First-principles data

## Co1 Fe1 (Cmmm)
DFT (PBE) results
net spin moment: 2.2 μB per atom
experiment: Co1 Fe1 (CsCl type (B2), Pm-3m): saturation moment per atom = 2.35 μB (atomically ordered)

## AuAlNBr (R3m)
vdW-DF-cx results
remark: without LO-TO splitting
highest Γ-point phonon frequency: 716 1/cm

## N2 Nb1 Ta1 (P4/mmm)
DFT-LDA results
ΔHf: -1.4 eV/atom

## Hf1 S2 Se2 Zr1 (Pm)
HSE06@PBE results
calculated band gap Eg: 1.3 eV

## Al1 N4 Sc2 Y1 (C2)
DFT (PBEsol) results
relative energy E_rel (reference: Pmm2 ordering): -36.88 meV per atom

## O1-nickel(IV) oxide
PBE+D3(BJ) results
remark: doubtful
static dielectric constant κ: 16

## Pt1 S4 Ti1 (P2/m), using the HfPtS4 cell parameters
PBE+D3(BJ) results
directional harmonic mean hole mass ⟨1/mh*⟩⁻¹: 0.582 m₀

## Hf1 N2 Ta1 (P-3m1)
DFT (PBE) results
ΔHf: -1.1 eV/atom

## WS (tungsten monosulfide) (P-6m2)
MACE-MPA-0 (machine-learned potential) results
remark: doubtful: it relaxed to a cell whose proportions differ from the given one's by over 8%
ΔHf: -0.1 eV/atom

## calcite-type nickelous carbonate, spin-restricted
r²SCAN+rVV10 results
remark: doubtful: it includes the strain energy of another functional's geometry
E − E(FM start): 1550 meV per Ni atom

## S1 Se1 W1, free-standing 2D crystal
DFT (PBE) results
remark: doubtful
EA: 4.1 eV

## Ge1 Si6 Sn1 (P-42m)
r2SCAN meta-GGA results
remark: without LO-TO splitting
highest Γ-point phonon frequency: 474 1/cm

## Ag1 F6 Pb1 (P-1)
PW91 results
density of states within about 0.2 eV of the Fermi energy: 0.507 states/eV per atom

## Li2 Nb1 Se6 Ta1 (R3)
TPSS results
remark: doubtful
effective mass of electrons: 0.35 m₀

## Hf1 Si4 V3 (Pm)
DFT (PBEsol) results
cell volume per atom: 14 Å^3/atom

## Al2 As4 Ga3 N1 (R3m)
DFT (PBE) results
calculated band gap Eg: 0.0 eV

## Ge1 Sn1 (P6_3mc)
r2SCAN meta-GGA results
isotropic shear modulus μ (Hill approximation): 34.57 GPa
Young's modulus (Voigt–Reuss–Hill average): 85.84 GPa
energy difference ΔE with respect to the Pmma phase: -24.84 meV per atom
Poisson's ratio νH in the Hill approximation: 0.241
Vickers hardness HV from an empirical formula: 5.220 GPa
polycrystalline longitudinal elastic wave velocity vl: 4.287 km s⁻¹

## Ag1 Cu3 O2 (Cmce)
DFT (PBE) results
cell volume per atom: 15 Å^3/atom

## Ge1 O4 Si1 (Cmmm)
DFT-LDA results
cell volume per atom: 8 Å^3/atom

## HTaO3 (R-3c)
MACE-MPA-0 (machine-learned potential) results
ΔHf: -2.2 eV/atom

## Al3 Ga4 N4 Sb3 (Cm)
DFT (PBEsol) results
density of states within about 0.4 eV of the Fermi energy: 0.175 states/eV per atom

## B2NP (P3m1), +3% uniaxial strain along [0001], other dimensions held
GFN1-xTB (tight binding) results
lowest zone-center optical phonon frequency (negative if imaginary): 274.7 1/cm

## BaSrCa2Ti4O12 (I4/mmm), +3% biaxial strain in the (001) plane, other dimensions held
r2SCAN meta-GGA results
calculated Eg (direct): 2.156 eV

## Al5 Cu1 Ni4 (P4/m)
TPSS results
calculated band gap Eg: 0.0 eV

## Bi1 Sb1 Sn1 Te4, free-standing 2D crystal, uniaxial strain of +1% in the sheet plane, transverse to the shortest primitive vector
DFT (PBE) results
effective mass of electrons: 0.11 m₀

## wurtzite CdTe (P63mc)
r²SCAN+D3(BJ) results
cell volume per atom: 34 Å^3/atom
experiment: CdTe (F-43m): volume = 34.01 Å³/atom (diffraction)

## 2H-barium manganese trioxide (P6_3/mmc), opposite spins on successive (0001) layers
AM05 results
remark: doubtful: it includes the strain energy of another functional's geometry
ΔE vs. FM start: -283.6 meV per Mn atom

## Ge1 O6 Pb1 Zn2 (R3), using the Zn2SnGeO6 cell parameters
DFT-LDA results
calculated Eg (direct): 0.414 eV

## MgAl (P2/m), -0.5% uniaxial strain along [001]
DFT-LDA results
E_strain: 0.086 meV per atom
uniaxial normal stress (compression negative): -0.207 GPa

## Nb1 P2 Ta1 (Imm2), Imm2 atomic arrangement with 50% mixed pairs
DFT-LDA results
cell volume per atom: 15 Å^3/atom

## rutile germanium oxide (P4_2/mnm)
PET-OMAD-S (machine-learned potential) results
cell volume per atom: 9 Å^3/atom
experiment: volume = 9.23 Å³/atom (diffraction)

## rhombohedral chromic chloride, uniaxial strain ε = -0.75% along [11-20]
r²SCAN+rVV10 results
net spin moment: 0.8 μB per atom
experiment: unstrained CrCl3 (rhombohedral low-temperature phase, R-3): saturation moment per atom = 0.75 μB (in a saturating field, 2 K, magnetization)